## hexagonal C<sub>6</sub>N<sub>16</sub> (P6<sub>3</sub>/m)
HSE results
volume: 14.9 Å³/atom

## monoclinic AlGa<sub>3</sub>N<sub>4</sub> (Cm)
r²SCAN results
volume: 11.2 Å³/atom

## monoclinic InAsTe<sub>3</sub> (P2<sub>1</sub>/c)
r²SCAN results
formation energy: -0.14 eV/atom

## orthorhombic Ir<sub>2</sub>Si (Pnma)
GGA-PBEsol results
formation energy: -0.51 eV/atom

## LaPdSi2 (Cmcm)
r²SCAN with the coupling to phonons results
Sommerfeld coefficient γ in r2SCAN, with any correction for spin-orbit coupling: 4.81 mJ/(mol K²)

## monoclinic Bi<sub>2</sub>Te<sub>4</sub>O<sub>11</sub> (C2/c)
HSE results
volume: 16.2 Å³/atom
observed: Bi2Te4O11 (P21/c): volume 15.40 Å³/atom (diffraction)

## rhombohedral Nb<sub>7</sub>Sr<sub>6</sub>O<sub>21</sub> (R-3), (21-31) facet
r²SCAN results
surface energy: 1.20 J/m2

## SrCaMnTiO6 (Pma2)
derived from Berry phases for the Born charges (r²SCAN+U) results
largest principal Born charge of Ti: 7.51 e

## triclinic Fe<sub>2</sub>GeO<sub>5</sub> (P-1)
Boltzmann equation in r²SCAN+U results
remark: without scattering by spins
ratio of the best direction's lattice thermal conductivity to the worst's at 300 K by the Boltzmann equation in r2SCAN+U: 1.38
lattice thermal conductivity in its worst direction at 300 K by the Boltzmann equation in r2SCAN+U: 7.20 W/(m K)
mean lattice thermal conductivity in r2SCAN+U at 300 K: 8.30 W/(m K)

## Heusler InAu<sub>2</sub>Y, gap: HSE06
an index that was given by hand results
remark: with an index that was given by hand
mask's difference in best focus between two pitches: 12.1 nm
thickness for an optical density of 3 at 193 nm: 50 nm
contrast of the mask's dense lines: 92.4 %
film's refractive index n at 193 nm: 1.15
film's extinction coefficient k at 193 nm: 2.23

## Ba2PdSn6 (P-3m1)
the Boltzmann equation for a metal (on r²SCAN's electron-phonon coupling, with PBEsol's spin-orbit correction) results
mean free path of electrons at 300 K in r2SCAN, with any correction for spin-orbit coupling: 5.4 nm
phonon-limited resistivity at 300 K in r2SCAN, with any correction for spin-orbit coupling: 54.50 μΩ cm
resistivity at 300 K of a square wire 8 nm wide in r2SCAN, with any correction for spin-orbit coupling: 75.9 μΩ cm
Drude lifetime of the electrons at 300 K in r2SCAN, with any correction for spin-orbit coupling: 6.6 fs
ratio of the highest to the lowest resistivity by direction: 1.40
phonon-limited resistivity at 300 K along the best direction: 49.36 μΩ cm

## orthorhombic Hf<sub>2</sub>RbSe<sub>6</sub> (Immm)
r²SCAN+rVV10 results
spin polarisation of the current, negative for the minority spin: 0.00 %
root-mean-square Fermi velocity: 16.37 10⁵ m/s
lowest plasma frequency of any direction: 0.06 eV
resistivity times mean free path: 41.2 10⁻¹⁶ Ω m²
resistivity times mean free path, along the best axis: 13.8 10⁻¹⁶ Ω m²
plasma frequency along a: 0.39 eV

## monoclinic BiHgNa<sub>3</sub> (P2<sub>1</sub>/m)
r²SCAN+rVV10 results
shear modulus: 11 GPa
Young's modulus: 28 GPa

## DyRu2Si2 (No. 139)
linear response in r²SCAN results
electron-phonon coupling λ: 0.30

## tetragonal Pt<sub>8</sub>Ti (I4/mmm), (301) facet
r²SCAN results
work function: 5.41 eV

## tetragonal Zn<sub>2</sub>TeS (I-42d)
HSEsol results
computed least direct gap: 2.48 eV
computed band gap with spin-orbit coupling: 2.34 eV
density: 5.19 g/cm³
energy above competing phases: 37 meV/atom
observed: ZnS0.5Te0.5 (alloy): band gap 2.36 eV